{"compound": "BaSrHfS₄", "space_group": "Cmmm", "system": "(001) in-plane biaxial strain of +1%, no out-of-plane cell relaxation", "method": "DFT (PBEsol)", "remark": "doubtful", "electron effective mass [m_e]": 0.23}
{"compound": "Sn₂Ge₅S₇", "space_group": "R3̄m", "method": "r2SCAN meta-GGA", "volume [Å³/atom]": 21}
{"compound": "CdHg₂ZnTe₄", "space_group": "I4̄", "method": "r2SCAN meta-GGA", "electron effective mass [m_e]": 0.03}
{"compound": "CrV₂NbN₄", "space_group": "I4̄m2", "method": "PET-OMat-S (machine-learned potential)", "lowest optical phonon at the zone centre (negative if imaginary) [cm⁻¹]": -152.5}
{"compound": "Cu₃As₂O₈", "space_group": "P1̄", "method": "HSE06 hybrid DFT", "remark": "not the ground state", "calculated band gap [eV]": 3.3}
{"compound": "N", "space_group": "C2/c", "expt.": "N2 (Pa-3): optical gap = 8.5 eV (film, 6 K, VUV absorption)", "method": "BEEF-vdW", "calculated smallest direct gap [eV]": 7.449}
{"compound": "MgZn5S4Se2", "space_group": "P3m1", "system": "at 3 GPa", "method": "HSE06 hybrid DFT", "lattice constant a [Å]": 3.864, "lattice constant c [Å]": 19.09, "density [g/cm³]": 4.288, "mean distance to the nearest neighbour [Å]": 2.351, "shortest distance from Mg to its first shell of neighbours [Å]": 2.415, "longest distance from Mg to its first shell of neighbours [Å]": 2.457}
{"compound": "Pb3CdSe4", "space_group": "I4/mmm", "method": "DFT (PBEsol)", "shear modulus (Hill average) [GPa]": 27.85, "Young's modulus (Hill average) [GPa]": 71.64, "elastic constant C11 [GPa]": 128.9, "elastic constant C12 [GPa]": 15.40, "elastic constant C13 [GPa]": 19.15, "elastic constant C33 [GPa]": 137.6}
{"compound": "AuBiAs", "space_group": "P213", "method": "HSE06 hybrid DFT", "density of states within about 0.4 eV of the Fermi level [states/eV per atom]": 0.374, "shear modulus (Hill average) [GPa]": 24.92, "Young's modulus (Hill average) [GPa]": 68.08, "elastic constant C11 [GPa]": 130.4, "elastic constant C12 [GPa]": 62.01, "elastic constant C44 [GPa]": 20.11}
{"compound": "CaPtO3", "space_group": "P6322", "method": "M06-HF", "calculated band gap [eV]": 10.9}
{"compound": "SrLi₂Ni", "space_group": "Cmcm", "method": "r2SCAN meta-GGA", "bulk modulus [GPa]": 26}
{"compound": "rhombohedral Bi", "space_group": "R-3m", "expt.": "smallest direct gap = 0.01 eV (0 K, L-point gap of a semimetal, indirect band overlap)", "method": "HSE12s", "calculated band gap [eV]": 0.0}